Calculated properties

At the SevenNet-0 (machine-learned potential) level, hexagonal La2O3 in P-3m1 (+0.5% biaxial strain in the (0001) plane) shows a mean atomic volume of 16.7 Å^3/atom. In the lab, unstrained La2O3 (Ia-3) shows a volume of 18.62 Å³/atom (diffraction).
According to PBE, GeSi5C5Sn in P3m1, #156 ((0001) in-plane biaxial strain of +1%, no out-of-plane cell relaxation) has a mean NN distance of 1.961 angstrom, a minimum distance from Ge to its nearest neighbors of 2.306 angstrom and a d_max from Ge to its first coordination shell of 2.429 angstrom.